Simulation summary

WMoIrPt (Pmm2) by PET-OMat-S (machine-learned potential) -> bulk modulus 287 GPa
CdCl2-type CdBr$_{2}$ (R-3m) by rev-vdW-DF2 -> lowest optical phonon frequency at Γ (imaginary shown as negative) 75.78 cm⁻¹, average κ$_{L}$ at 300 K 1.633 W m⁻¹ K⁻¹, lattice thermal conductivity κ$_{⊥}$ (normal to c) at 300 K 2.088 W m⁻¹ K⁻¹, κ$_{L}$,c(300 K) 0.723 W m⁻¹ K⁻¹, direction-averaged lattice contribution to the thermal conductivity at 300 K with every element isotopically pure 1.638 W m⁻¹ K⁻¹
Nb (Im-3m), -2% uniaxial strain along [110] by TPSS -> DOS within ~0.2 eV of E$_{F}$ 1.512 states/eV per atom, Fermi velocity averaged over the Fermi surface 5.566 10⁵ m/s
CsCl-type RuSi (Pm-3m) by PW91 -> atomic volume 12.7 Å^3/atom
calcium gold antimonide (CaAuSb) (F-43m) by DFT (LDA) -> atomic volume 24.2 Å^3/atom; vs experiment: CaAuSb (P63/mmc): volume 23.85 Å³/atom (diffraction)
rocksalt SnSb (Fm-3m) by PBE+rVV10L -> atomic volume 29.1 Å^3/atom; vs experiment: volume 28.79 Å³/atom (diffraction)
MgHg2Te3 (I-4m2) by HSE06@PBE -> computed E$_{g}$ (direct) 0.911 eV
tetragonal rutile SnO$_{2}$, -1.5% biaxial strain in the (001) plane by mBJ -> harmonic mean of the directional hole effective masses 1.753 m_0
L12 Al$_{3}$Sc by DFT-r2SCAN -> polarization-averaged intraband plasma energy 5.930 eV, ρ$_{0λ}$ averaged over transport directions 13.16 10⁻¹⁶ Ω m², Voigt-Reuss-Hill Poisson ratio ν$_{VRH}$ 0.175, longitudinal sound speed in the polycrystalline material 8.039 km/s, transverse sound velocity v$_{t}$ of the polycrystalline aggregate 5.046 km/s, θ$_{D}$ from the mean sound velocity 642.8 K; vs experiment: Poisson's ratio 0.201
GaAl2As2Sb (I-4m2) by PET-OMat-S (machine-learned potential) (remark: without LO-TO splitting) -> maximum zone-center phonon frequency (no LO-TO splitting) 353 cm⁻¹
antifluorite K2Se (Fm-3m) by GLLB-SC -> computed band gap E$_{g}$ 5.54 eV
RuO2 (P42/mnm) by DFT-PBEsol -> lowest optical phonon frequency at Γ (imaginary shown as negative) 180.0 cm⁻¹, phonon contribution to the basal-plane electrical resistivity at 300 K 39.16 μΩ cm, e-ph resistivity at 300 K (I ∥ c) 40.52 μΩ cm, λ 0.928, mean free path of electrons at 300 K 4.366 nm; vs experiment: resistivity 35 μΩ cm, resistivity 36 μΩ cm (along c, 295 K, AC four-probe)
calcium palladium arsenide (CaPd$_{2}$As$_{2}$) (I4/mmm) by DFT-r2SCAN -> atomic volume 19.0 Å^3/atom
LiScS2 (R-3m) by PBEsol on HSE06 bands with spin–orbit coupling -> one-third of the trace of the electron mobility tensor at 300 K 70.25 cm²/(V s), basal-plane component of the electron mobility tensor at 300 K 76.32 cm²/(V s), electron mobility along the c axis at 300 K 58.12 cm²/(V s), hole mobility at 300 K averaged over x, y and z 35.20 cm²/(V s), in-plane (ab) hole mobility at 300 K 44.17 cm²/(V s), μ$_{h}$,c (300 K) 17.27 cm²/(V s)
cubic BN, at 4 GPa by DFT-PBE -> atomic volume 5.9 Å^3/atom; vs experiment: BN (F-43m) at ambient pressure: volume 5.91 Å³/atom (diffraction)
Heusler YCu2In (Fm-3m) by PET-OMAD-S (machine-learned potential) -> G$_{Hill}$ 36.76 GPa, VRH Young's modulus 97.12 GPa, C$_{11}$ 128.1 GPa, C$_{12}$ 71.53 GPa, C$_{44}$ 43.81 GPa, Voigt-Reuss-Hill Poisson ratio ν$_{VRH}$ 0.321
WMoC (I-4m2) by PET-OMAD-S (machine-learned potential) -> atomic volume 12.2 Å^3/atom
Lu (P6$_{3}$/mmc) by PET-OMAD-S (machine-learned potential) -> atomic volume 27.0 Å^3/atom; vs experiment: volume 29.50 Å³/atom (diffraction)
Al$_{3}$As$_{2}$Sb (I-4m2) by WC -> computed band gap E$_{g}$ 1.09 eV
Ca$_{2}$PI (R-3m), at 4 GPa by PET-OMat-S (machine-learned potential) -> average κ$_{L}$ at 300 K 4.362 W m⁻¹ K⁻¹, lattice thermal conductivity κ$_{⊥}$ (normal to c) at 300 K 4.767 W m⁻¹ K⁻¹, κ$_{L}$,c(300 K) 3.553 W m⁻¹ K⁻¹, direction-averaged lattice contribution to the thermal conductivity at 300 K with every element isotopically pure 4.381 W m⁻¹ K⁻¹
lithium zinc phosphide (LiZnP) (F-43m), at 6 GPa by DFT-PBEsol -> atomic volume 14.2 Å^3/atom; vs experiment: LiZnP (F-43m) at ambient pressure: volume 16.08 Å³/atom (diffraction)
barium magnesium sulfide (BaMgS$_{2}$) (P4/mmm) by DFT-PBE (remark: doubtful: the cell and its end members may not have kept one structure) -> enthalpy of mixing ΔH$_{mix}$ from the Fm-3m end members MgS and BaS 353.3 meV atom⁻¹
rock-salt NaCl (Fm-3m), +0.75% biaxial strain in the (001) plane by DFT (LDA) -> computed band gap E$_{g}$ 5.11 eV; vs experiment: unstrained NaCl (rock-salt, Fm-3m): band gap 8.5 eV (approximate)
TiTaAg2 (P-6m2) by PET-OMAD-S (machine-learned potential) -> bulk modulus 137 GPa
Pt$_{3}$Cu intermetallic (Pm-3m), on the lattice of Au3Cu by DFT-PBEsol (remark: doubtful) -> DOS within ~0.2 eV of E$_{F}$ 0.957 states/eV per atom
half-Heusler HfNiSn (F-43m), at 4 GPa by PET-OMAD-S (machine-learned potential) -> average κ$_{L}$ at 300 K 16.96 W m⁻¹ K⁻¹, direction-averaged lattice contribution to the thermal conductivity at 300 K with every element isotopically pure 17.36 W m⁻¹ K⁻¹; vs experiment: HfNiSn (half-Heusler, F-43m) at ambient pressure: thermal conductivity 6.7 W/(m K) (298 K)
L12 Cu3Pd (Pm-3m) by DFT-PBE (remark: doubtful: it includes the strain energy of another functional's geometry) -> alloy formation energy referenced to the Fm-3m phases of palladium and copper -100.8 meV atom⁻¹
wurtzite BeO, at 12 GPa by DFT-PBEsol -> θ$_{D}$ from the mean sound velocity 1265 K; vs experiment: BeO (P63mc) at ambient pressure: Debye temperature 1180 K (calorimetric)
Sr3NAs (Pm-3m) by PET-MAD-S 1.6 (machine-learned potential) -> atomic volume 26.2 Å^3/atom
Ir, -1.5% biaxial strain in the (001) plane by GFN1-xTB (tight binding) -> atomic volume 15.0 Å^3/atom; vs experiment: unstrained Ir (Fm-3m): volume 14.15 Å³/atom (diffraction)
GeSi3 (P3m1), -1.5% uniaxial strain along [0001], other dimensions held by DFT-PBE -> average electron effective mass 0.28 m_0
CaC2-type LaC$_{2}$, +1.2% biaxial strain in the (001) plane by DFT-PBEsol -> computed band gap E$_{g}$ 0.00 eV; vs experiment: unstrained LaC2 (tI6 (CaC2 type), I4/mmm): band gap 0 eV (a metal, no gap)